[PBEsol] gamma-CuTi-type TiAg, -1.5% [100] uniaxial strain: DOS near EF (about ±0.2 eV) = 0.517 states/eV per atom, mean Fermi speed = 3.553 10⁵ m/s, total energy per atom referenced to zero strain = 2.174 meV atom⁻¹, uniaxial normal stress (compression negative) = -2.412 GPa
[GLLB-SC] Ge5SiN8 (space group I-4) (remark: doubtful): directionally averaged hole effective mass (harmonic mean) = 1.574 m_0
[mBJ] CaCd2ZnO4 (space group Pm), Pm order with 46% unlike pairs: theoretical Eg = 2.47 eV
[r²SCAN] CoNi3Si8 (space group C2/m), +1.5% [010] uniaxial strain: DOS near EF (about ±0.4 eV) = 0.165 states/eV per atom
[PET-OMat-S (machine-learned potential)] La2FeAlO6 (space group I4/m): average volume per atom = 11.5 Å³ per atom
[PBE+D3(BJ)] Ag5CuSn2 (space group Pm), applied [001]–[010] shear of +2.25%: DOS near EF (about ±0.2 eV) = 0.257 states/eV per atom
[PBEsol] zirconium titanate (ZrTiO4) (space group Pc), applied [001]–[010] shear of +5.4%: total energy per atom referenced to zero strain = 7.807 meV atom⁻¹, tangential stress = 4.234 GPa
[revTPSS] Fe2CoIn (space group P4/mmm): total magnetic moment per atom = 1.64 μB/atom
[LDA] MgZnO2 (space group R-3m), +2% axial strain along [0001] at fixed cross-section: one-third of the trace of the high-frequency dielectric tensor = 4.215, zero-frequency electronic refractive index (directional average) = 2.053, double refraction (ne − no) = -0.027
[PBE+D3] Cd3HgSe2Te2 (space group Pmm2) (remark: doubtful: the gap is so narrow that the bands may be inverted): conduction-band effective mass = 0.03 m_0
[PBE] CaPbSn2O6 (space group Pmm2), at a pressure of 2.5 GPa: average volume per atom = 13.7 Å³ per atom
[PBEsol] WVO4 (space group I-4m2): formation energy = -2.19 eV atom⁻¹
[PBEsol] LaCo2As2 (space group I4/mmm) (remark: doubtful: it includes the strain energy of another functional's geometry): formation energy = -0.78 eV atom⁻¹
[PET-OMat-S (machine-learned potential)] Ta5NbN6 (space group Imm2): bulk modulus B = 310 GPa
[TASK] B3Sb2As (space group Imm2): directionally averaged hole effective mass (harmonic mean) = 0.182 m_0
[HSE06@PBE] silica (SiO2) (space group P6_422), (0001)-plane biaxial strain: +1.6%, cell clamped out of plane: theoretical Eg = 7.30 eV [lab value: unstrained SiO2 (phase not stated): band gap 9.0 eV (300 K)]
[LDA] TiPt2S2Se4, sheet, -1% uniaxial strain along a shortest lattice vector (remark: doubtful): ionization potential = 5.73 eV
[MACE-MPA-0 (machine-learned potential)] Al8C3N4 (space group R-3m), at a pressure of 10 GPa: average volume per atom = 10.8 Å³ per atom [lab value: Al8C3N4 (R-3m) at ambient pressure: volume 10.93 Å³/atom (diffraction)]
[PET-OMat-S (machine-learned potential)] SrLaNi2S6 (space group Fm-3m): vL (polycrystal) = 4.603 km/s, transverse acoustic velocity vT in polycrystalline form = 1.588 km/s, θD from elastic constants = 201.4 K
[PBE0] CuAlCr4S8 (space group F-43m), +1.5% biaxial strain parallel to (001): highest spin magnetic moment among all atomic sites = 2.836 μB [lab value: unstrained CuAlCr4S8 (F-43m): ordered moment 2.2 μB (for Cr, 2 K, powder neutron diffraction)]
[PET-OMat-S (machine-learned potential)] ZnMnTe2 (space group P-3m1) (remark: not the ground state): elastic stiffness constant C11 = 69.47 GPa, elastic stiffness constant C12 = 41.83 GPa, elastic stiffness constant C13 = 38.38 GPa, elastic stiffness constant C33 = 64.36 GPa, elastic stiffness constant C44 = 2.84 GPa
[PBE+D3(BJ)] TaWSSe3 (space group P3m1), +1.5% biaxial strain parallel to (0001): DOS near EF (about ±0.2 eV) = 0.446 states/eV per atom, total energy per atom referenced to zero strain = 6.414 meV atom⁻¹, mean in-plane normal stress in the tension-positive convention = 3.387 GPa
[r²SCAN] BaAu5 (space group P6/mmm): mass per unit volume = 13.89 g/cm3, average nearest-neighbor distance ⟨dNN⟩ = 2.908 Å, a-axis length = 5.880 Å, average first-shell bond length around the Au site = 2.854 Å [lab value: a = 5.69, c = 4.54 Å (CaZn5 type)]
[PBEsol] TaSbO5 (space group Cmmm), at a pressure of 5 GPa: average volume per atom = 18.0 Å³ per atom